Simulation summary

tetragonal strontium magnesium tungstate by HSE06 → volume 12.3 Å3/atom
SrNi₂BiSb in P2₁/m, No. 11 by r²SCAN → volume 21.6 Å3/atom
BaO₃ in Aea2, No. 41 by r²SCAN → volume 16.8 Å3/atom
Zn₁₆O₁₅Se in Cm, No. 8 by B3LYP → volume 12.8 Å3/atom
BaCuScTe3 in Cmcm by r2SCAN+rVV10 → volume 29.0 Å3/atom
LiNi₂Cu₃ in R3̄m, No. 166 by r2SCAN+rVV10 → volume 10.9 Å3/atom
KTc₃As₂ in C2/m, No. 12 by r²SCAN → volume 20.0 Å3/atom
Mg₈NiAl₁₅O₃₂ in R3̄m, No. 166 by r²SCAN → volume 9.5 Å3/atom
AgHg2AlTe4 in I-42m by r²SCAN → volume 33.0 Å3/atom
AuCd7Sb16 in I222 by r2SCAN+rVV10 → volume 30.9 Å3/atom
Ti2C in Fd-3m, no spin by r²SCAN → volume 13.3 Å3/atom
AuCd-type MoIr by revTPSS → volume 14.6 Å3/atom [experimental value: volume = 14.64 Å³/atom (diffraction)]
Nb₂Ni₃Si in P6₃/mmc, No. 194 by r²SCAN → volume 12.9 Å3/atom
Ba₂SbI in R3̄m, No. 166 by r2SCAN+rVV10 → volume 45.2 Å3/atom
Mg₉Hg₇O₁₆ in C2/m, No. 12, ISPIN = 1 by B3LYP → volume 13.7 Å3/atom
MgZn₂O₃ in Immm, No. 71 by r²SCAN → volume 9.6 Å3/atom
Ca2BeAsP in C2/m by r2SCAN+rVV10 → volume 20.8 Å3/atom
Ca₂Zn₁₅Ga₂ in R3̄m, No. 166 by r²SCAN → volume 16.0 Å3/atom
Tl₃TaSe₄ (thallium tantalum selenide) in I4̄3m, No. 217 by r2SCAN+rVV10 → volume 30.6 Å3/atom
BaZn(SeO₃)₂ in P2₁/c, No. 14 by r²SCAN → volume 16.4 Å3/atom
Ba₈CrRh₇F₄₀ in P1̄, No. 2 by HSEsol → volume 14.0 Å3/atom
LaPd₃P₂ in C2/m, No. 12 by r²SCAN → volume 17.3 Å3/atom
PuGe₃ in Pm3̄m, No. 221 by r²SCAN → volume 19.3 Å3/atom
Pb3GeTe4 in P4/mmm by r2SCAN+rVV10 → volume 32.4 Å3/atom